{"compound": "monoclinic BiSb₃O₆", "space_group": "Cm", "method": "rev-vdW-DF2", "enthalpy of formation [eV per atom]": -1.33}
{"compound": "cubic MgNi₆CdN₂", "space_group": "Fm3̄m", "method": "r²SCAN", "mass density [g/cm^3]": 7.83, "decomposition energy ΔE_d (compound minus competing phases) [meV/atom]": 56, "atomisation energy per atom [eV per atom]": 4.18, "electronic density of states at the Fermi level N(E_F) [per eV per atom]": 0.52}
{"compound": "rhombohedral Sr₂HfSnO₆", "space_group": "R3̄", "method": "r²SCAN", "electronic part of the relative permittivity at the r²SCAN level": 3.93}
{"compound": "KLi3Se2", "space_group": "P-3m1", "method": "r2SCAN+rVV10", "enthalpy of formation [eV per atom]": -1.38}
{"compound": "hexagonal Ba₃La₂Ge₃", "space_group": "P6₃/mcm", "method": "r²SCAN", "enthalpy of formation [eV per atom]": -0.64}
{"compound": "trigonal Lu₂O₂S", "space_group": "P3̄m1", "experimental value": "optical gap = 4.48 eV (at an unstated temperature, by diffuse reflectance, on a powder), density = 8.9 g/cm³", "method": "HSE06+D3", "theoretical minimum direct band gap [eV]": 4.30, "mass density [g/cm^3]": 9.15, "decomposition energy ΔE_d (compound minus competing phases) [meV/atom]": -120}
{"compound": "KLi2P2", "space_group": "I4/mmm", "method": "r²SCAN", "mass density [g/cm^3]": 1.96, "decomposition energy ΔE_d (compound minus competing phases) [meV/atom]": 85, "atomisation energy per atom [eV per atom]": 2.77, "electronic density of states at the Fermi level N(E_F) [per eV per atom]": 0.40}
{"compound": "hexagonal Li₅Hg₃", "space_group": "P6₃/mcm", "method": "PBEsol", "magnetic moment [μB/atom]": 0.00}
{"compound": "rhombohedral CaYS₂", "space_group": "R3̄m", "method": "r²SCAN", "middle principal plasma frequency normalised by the highest": 1, "average interband ε_2 from 800 to 2500 nm": 2.8, "spectrally averaged (700–1350 nm) volume-normalised absorption of a small nanosphere in water [μm² per μm³]": 28.8, "spectrally averaged (400–700 nm) volume-normalised absorption of a small nanosphere in water [μm² per μm³]": 22.4}
{"compound": "trigonal MgMn₂Bi₂", "space_group": "P3̄m1", "method": "HSE06", "theoretical energy band gap [eV]": 0.35}
{"compound": "rhombohedral NaLuTe₂", "space_group": "R3̄m", "method": "r2SCAN+rVV10", "static k value": 13.3}
{"compound": "orthorhombic RbLi₄Sb₄", "space_group": "Immm", "method": "r2SCAN+rVV10, from the optical spectrum", "ħω_p (Drude) [eV]": 5.23}
{"compound": "monoclinic Cs₂KSc₃Hf₂S₁₀", "space_group": "Cm", "method": "r2SCAN+rVV10", "enthalpy of formation [eV per atom]": -2.00}
{"compound": "monoclinic CuTe₂Br", "space_group": "P2₁/c", "experimental value": "optical gap = 1.2 eV (single crystal, 298 K, spectral reflectance)", "method": "HSE06+D3", "theoretical energy band gap [eV]": 1.42}
{"compound": "Li2ReAl2", "space_group": "R-3m", "method": "PBE", "mass density [g/cm^3]": 5.77, "decomposition energy ΔE_d (compound minus competing phases) [meV/atom]": 135, "atomisation energy per atom [eV per atom]": 3.67, "electronic density of states at the Fermi level N(E_F) [per eV per atom]": 0.36}
{"compound": "PdPb2", "space_group": "Fm-3m", "system": "wavelength: 633, thickness: 10", "method": "PBE", "chroma": 23, "solar-weighted absorptance of a planar surface [%]": 22, "visible light transmittance of a 10 nm thick film [%]": 45, "width of the hyperbolic energy window [eV]": 0.00}
{"compound": "tetragonal La₂YbTh", "space_group": "P4/mmm", "method": "r²SCAN", "magnetic moment [μB/atom]": 0.00}
{"compound": "hexagonal Pt₂ZrAl", "space_group": "P6₃/mmc", "method": "PBEsol", "ω_ln [meV]": 16.9, "clean-limit London penetration depth [nm]": 54, "superconducting coherence length in the clean limit [nm]": 1669, "product λ⟨ω²⟩ of EPC constant and mean square phonon frequency [meV²]": 166}
{"compound": "rhombohedral HgZrO₃", "space_group": "R3̄c", "method": "r²SCAN", "enthalpy of formation [eV per atom]": -2.31}
{"compound": "orthorhombic YB₃O₆", "space_group": "Pca2₁", "method": "r2SCAN+rVV10", "theoretical minimum direct band gap [eV]": 6.16}
{"compound": "hexagonal Na₃H(CN₂)", "space_group": "P6₃/mmc", "method": "HSE06", "enthalpy of formation [eV per atom]": -0.33}
{"compound": "trigonal LiBiS₂", "space_group": "P3̄m1", "method": "r2SCAN+D4", "theoretical Kane energy parameter of the lowest vertical band-to-band transition [eV]": 0.22, "theoretical absorption onset offset E_onset − E_g [eV]": 0.55}
{"compound": "orthorhombic CdCl₂·H₂O", "space_group": "Pnma", "method": "r2SCAN+rVV10", "magnetic moment [μB/atom]": 0.00}
{"compound": "ZnHfN2", "space_group": "P3m1", "method": "at 0 K, r2SCAN", "maximum clamped Pockels coefficient r^S [pm/V]": 3.21, "n³r^S in the optimum orientation [pm/V]": 67.3, "max. n³r^S/ε (ε parallel to the field) [pm/V]": 1.82}